Computed values

With PET-MAD-S 1.6 (machine-learned potential), we obtain for P(Si) (site 1 of 10) in GeSi5 (Cm, #8) (on 1 of 30 sublattice sites) a ΔE_sub of -0.18 eV.

Calculations on Ga substituting for Pt in TiPtS2Se2 (P-3m1) (1 in 4) with vdW-DF-C09 yield a density of states within about 0.4 eV of the Fermi energy of 0.288 states/eV per atom.

Calculations on O5Ta2 (010) (Pmmn, #59) (t_film = 6.5 Å) with r²SCAN yield an ionization potential (IP) of 5.87 eV.

With LDA, we obtain for AlGaNP (Pmm2, #25) (remark: doubtful) a density of states within about 0.4 eV of the Fermi energy of 0.049 states/eV per atom.

With PBEsol, we obtain for Ge2STe (Cm, #8) a ΔEf of -0.18 eV atom⁻¹.

Calculations on H(i)^{0} in K2NbO6Ta (P4/mmm, #123) (pure-element reservoirs, 40-atom supercell) with PBEsol yield a formation energy E_f of 3.00 eV.

Calculations on Al2Co2Ga (11-20) (P3m1, #156) (t_film = 8.0 Å) with PBEsol yield a calculated bandgap energy of 0.00 eV.

Calculations on Ag2Au3Cu7 (P-4m2, #115) with PBEsol yield a ΔEf of -0.01 eV atom⁻¹.

With PBEsol, we obtain for rock-salt SSc (110) (t_film = 7.3 Å) an E_surf of 1.15 J m⁻².

With HSE06@PBE, we obtain for a sheet of Zr2SeS3 a calculated bandgap energy of 1.77 eV.

With optB88-vdW, we obtain for an ultrathin sheet of graphite (C) (P63/mmc, #194) (1-layer-thick film) a calculated bandgap energy of 0.00 eV. When C (P63/mmc) is measured, the band gap is 0.0 eV (film, 1 layer, electrical transport in field-effect transistors).

Calculations on Al3P2Sb (Imm2, #44) with r²SCAN yield a calculated bandgap energy of 0.95 eV.

Calculations on Zn(Ag) in Ag2BiCa4Pb (R-3m, #166) (on 1 of 8 sublattice sites) with PBE yield a lattice constant a of 5.402 Å, a unit-cell parameter c of 26.55 Å, a mean distance between the dopant and its 14 nearest neighbours of 3.535 Å and a volume change per atom of 0.023 %.

With LAK, we obtain for a sheet of InSbSeTe2 (R3m) (1 layer) a calculated smallest direct gap of 1.055 eV.

With r²SCAN, we obtain for V(Y)^{0} (14-fold site) in Au2Y3 (P4/mbm, #127) (supercell of 30 atoms) a density of states within about 0.4 eV of the Fermi energy of 0.963 states/eV per atom.

With PBE, we obtain for In(Ga) in wurtzite GaP (on 1 of 18 sublattice sites) a calculated width of the largest electronic gap close to EF of 1.341 eV and a calculated E_gap (HOMO-LUMO) of 1.341 eV. In experiments on GaP (P63mc), the band gap is 2.19 eV (nanostructure, film, 10 K, photoluminescence excitation).

With PBE, we obtain for O(i)^{0} in Cr2O7V2 (C2/m, #12) (supercell of 33 atoms) a largest atomic shift in the host crystal of 0.634 Å.

Calculations on LiNbO3-type LiO3Ta with HSE06@PBE yield a calculated smallest direct gap of 5.602 eV. In experiments on LiO3Ta (R3c), the smallest direct gap is 4.9 eV (298 K).

Calculations on InGaBi2 (P-4m2) with vdW-DF-cx (remark: doubtful: it includes the strain energy of another functional's geometry) yield a ΔEf of 0.02 eV atom⁻¹.

With PBE+D4, we obtain for a neutral B interstitial in CuAl7 (Pmmm) (32-atom cell, Al-rich) (remark: doubtful: it includes the strain energy of another functional's geometry) a formation energy E_f of 1.17 eV.

Calculations on V(N)^{0} in gamma-N4Si3 (Fd-3m, #227) (supercell of 28 atoms) with WC (remark: doubtful) yield a total magnetic moment per cell of 0.291 μB and a largest atomic spin magnetic moment of 0.090 μB.

Calculations on Cd4S3Te (P-43m, #215) with PBEsol yield a Voigt–Reuss–Hill shear modulus of 16.26 GPa, a Young's modulus (Voigt–Reuss–Hill average) of 44.44 GPa, a ΔH_mix relative to CdTe (F-43m) and CdS (F-43m) of 30.13 meV per atom, a Poisson's ratio (Hill) of 0.366, an aggregate compressional wave velocity VP of 3.858 km s⁻¹ and a transverse elastic wave velocity in the polycrystal of 1.771 km s⁻¹.

Calculations on V(Se)^{0} in rock-salt CdSe (supercell of 32 atoms) with PBE (remark: doubtful) yield a density of states within about 0.4 eV of the Fermi energy of 0.119 states/eV per atom.

With r²SCAN, we obtain for Sn substituting for Al (site 2 of 2) in Al2InGaO6 (R3) (1 in 8) a lattice constant a of 5.070 Å, a unit-cell parameter c of 13.52 Å, a mean distance between the dopant and its 6 nearest neighbours of 2.082 Å and a volume change per atom of 3.895 %.

With PBE, we obtain for Nb(Zr) in BCZr2 (R-3m, #166) (on 1 of 14 sublattice sites) a ΔE_sub of -0.08 eV.

Calculations on Nb(Ti) (site 7 of 7) in HfSi8Ti7 (Pm, #6) (on 1 of 14 sublattice sites) with r²SCAN yield a ΔE_sub of 0.24 eV.

Calculations on half-Heusler CoSbTi with r²SCAN yield a lattice constant a of 5.853 Å. Experimentally, it has a = 5.883 Å (C1b half-Heusler, X-ray powder diffraction).

Calculations on S2Zr (010) (P21/c, #14) (t_film = 6.3 Å) with vdW-DF-cx yield an ionization potential (IP) of 4.20 eV. When S2Zr (P-3m1) is measured, the ionisation energy is 6.9 eV (single crystal, (001) face, photoemission threshold).

With rev-vdW-DF2, we obtain for an ultrathin sheet of BN (P-6m2, #187) (number of layers: 2) a lowest Γ-point phonon frequency excluding acoustic modes (imaginary reported as negative) of 31.72 cm⁻¹.

Calculations on Au4F3N3 (100) (C2, #5) (t_film = 13.4 Å) with PBE yield a ⟨dNN⟩ of 2.004 Å, a z_max − z_min of the slab's atomic positions of 13.37 Å and a smallest interatomic separation of 1.856 Å.

With PBEsol, we obtain for HgSe2Zn (P63mc, #186) a Voigt–Reuss–Hill shear modulus of 18.94 GPa, a Young's modulus (Voigt–Reuss–Hill average) of 51.11 GPa, a C11 of 78.81 GPa, a C12 of 44.68 GPa, a C13 of 40.35 GPa and a C33 of 101.5 GPa.

Calculations on HgSeTe2Zn2 (P3m1, #156) with PET-MAD-S 1.6 (machine-learned potential) yield a lowest Γ-point phonon frequency excluding acoustic modes (imaginary reported as negative) of 26.76 cm⁻¹.